{"compound": "tetragonal BaSiN2", "space_group": "I-42d", "method": "DFT-LDA", "theoretical min. direct gap [eV]": 2.449, "expt.": "BaSiN2 (Cmce): band gap 4.1 eV (powder, diffuse reflectance)"}
{"compound": "hexagonal LaHBrI", "space_group": "P6_3mc", "method": "r²SCAN+rVV10", "theoretical min. direct gap [eV]": 3.689}
{"compound": "trigonal MgZn2O3", "space_group": "P3m1", "system": "(0001)-plane biaxial strain: +3%, cell clamped out of plane", "method": "r²SCANh", "theoretical min. direct gap [eV]": 2.518, "expt.": "MgZn2O3 (alloy, P63mc): band gap 3.99 eV (film, optical transmission)"}
{"compound": "triclinic ZnPbSn2P3Sb", "space_group": "P1", "system": "(100)-plane biaxial strain: +1%, cell clamped out of plane", "method": "hybrid DFT (HSE06)", "theoretical min. direct gap [eV]": 1.106}